Calculated properties

DFT-PBEsol predicts that FeVO3 [R3c] (remark: doubtful: the average over energy may be far from the value at the Fermi level itself, and can even change the other way) has a D(E) averaged from about 0.2 eV below to about 0.2 eV above E_F of 0.535 states/eV per atom. DFT-PBEsol gives Pd2SrAs2 [I4/mmm, tetragonal] a D(E) averaged from about 0.2 eV below to about 0.2 eV above E_F of 0.383 states/eV per atom. DFT (r2SCAN) gives MoRuK2O6 [P4/mmm, tetragonal] a D(E) averaged from about 0.2 eV below to about 0.2 eV above E_F of 0.317 states/eV per atom. PW91 gives Mn4CdS5 [R-3m, rhombohedral] (-0.75% isotropic strain within the (0001) plane) a D(E) averaged from about 0.2 eV below to about 0.2 eV above E_F of 0.441 states/eV per atom, a spin polarization near the Fermi level of -14.56 % and a highest spin moment of any atom of 4.147 μ_B. DFT (r2SCAN) predicts that a freestanding sheet of WTaTe4 has a D(E) averaged from about 0.2 eV below to about 0.2 eV above E_F of 0.572 states/eV per atom. PBE+U gives CoZnOTe [P3m1] a D(E) averaged from about 0.2 eV below to about 0.2 eV above E_F of 0.485 states/eV per atom, an average Fermi velocity of 3.545 10⁵ m/s, a spin polarization near the Fermi level of -65.95 % and a highest spin moment of any atom of 2.455 μ_B. PBE+D3(BJ) predicts that HgSiN2 [P-6m2, hexagonal] has a D(E) averaged from about 0.2 eV below to about 0.2 eV above E_F of 0.445 states/eV per atom and an average Fermi velocity of 4.134 10⁵ m/s. DFT-PBEsol predicts that TiNbMo2 [Imm2] has a D(E) averaged from about 0.2 eV below to about 0.2 eV above E_F of 0.843 states/eV per atom and an average Fermi velocity of 4.384 10⁵ m/s. DFT (r2SCAN) predicts that WTaSe4 [P-6m2, hexagonal] has a D(E) averaged from about 0.2 eV below to about 0.2 eV above E_F of 0.408 states/eV per atom. DFT-PBEsol gives Ni2CoFe [Pmma, orthorhombic] (-0.8% isotropic strain within the (001) plane) a D(E) averaged from about 0.2 eV below to about 0.2 eV above E_F of 0.713 states/eV per atom, a spin polarization near the Fermi level of -51.35 %, a highest spin moment of any atom of 2.671 μ_B, a strain-induced change in total energy of 2.093 meV/atom and an average in-plane stress (tensile positive) of -3.760 GPa. DFT-PBE predicts that PtNi3In4 [R3] has a D(E) averaged from about 0.2 eV below to about 0.2 eV above E_F of 0.418 states/eV per atom. DFT (r2SCAN) predicts that AlHfC2 [P4/mmm, tetragonal] has a D(E) averaged from about 0.2 eV below to about 0.2 eV above E_F of 0.583 states/eV per atom and an average Fermi velocity of 4.447 10⁵ m/s. r2SCAN+D3(BJ) predicts that TaSTe [R3m, rhombohedral] has a D(E) averaged from about 0.2 eV below to about 0.2 eV above E_F of 0.921 states/eV per atom and an average Fermi velocity of 2.197 10⁵ m/s. As measured, WCoBa2O6 (Fm-3m) has an ordered moment of 2 μB (cubic double perovskite, rock-salt ordered, powder, for Co, 2 K, neutron diffraction). DFT-PBE gives double perovskite WCoBa2O6 a D(E) averaged from about 0.2 eV below to about 0.2 eV above E_F of 0.471 states/eV per atom, a spin polarization near the Fermi level of -100 % and a highest spin moment of any atom of 2.685 μ_B. DFT (r2SCAN) gives ZnCdO2 [P4/mmm, tetragonal] (remark: doubtful) a D(E) averaged from about 0.2 eV below to about 0.2 eV above E_F of 0.018 states/eV per atom. WC predicts that Zn2NaGe2 [I4/mmm, tetragonal] (using the SrZn2Ge2 cell parameters) has a D(E) averaged from about 0.2 eV below to about 0.2 eV above E_F of 0.258 states/eV per atom. DFT-PBEsol predicts that CoRh2 [Fm-3m] (remark: doubtful) has a D(E) averaged from about 0.2 eV below to about 0.2 eV above E_F of 1.730 states/eV per atom. PBE+D3 gives PbSr [Cmcm, orthorhombic] a D(E) averaged from about 0.2 eV below to about 0.2 eV above E_F of 0.450 states/eV per atom and an average Fermi velocity of 4.512 10⁵ m/s. DFT (r2SCAN) predicts that AuCu2Ag [P3m1, trigonal] (+2.4% (10-10) biaxial strain, out-of-plane dimension fixed) has a D(E) averaged from about 0.2 eV below to about 0.2 eV above E_F of 0.279 states/eV per atom and an average Fermi velocity of 11.73 10⁵ m/s. optB88-vdW gives rock-salt AgF [Fm-3m] (+2.4% uniaxial strain along [001], other dimensions held) (remark: doubtful) a D(E) averaged from about 0.2 eV below to about 0.2 eV above E_F of 0.127 states/eV per atom. PBE+D3(BJ) gives TiS2 [P-3m1, trigonal] (+0.75% uniaxial deformation along [11-20]) (remark: doubtful) a D(E) averaged from about 0.2 eV below to about 0.2 eV above E_F of 0.174 states/eV per atom. PBE+SOC predicts that antifluorite SnMg2 (under +3% shear between [001] and [110]) has a D(E) averaged from about 0.2 eV below to about 0.2 eV above E_F of 0.102 states/eV per atom. DFT-PBE gives PbGe7 [P3m1, trigonal] a D(E) averaged from about 0.2 eV below to about 0.2 eV above E_F of 0.141 states/eV per atom. PBE+SOC predicts that rock-salt ZrC [Fm-3m, cubic] has a D(E) averaged from about 0.2 eV below to about 0.2 eV above E_F of 0.150 states/eV per atom and an average Fermi velocity of 5.364 10⁵ m/s.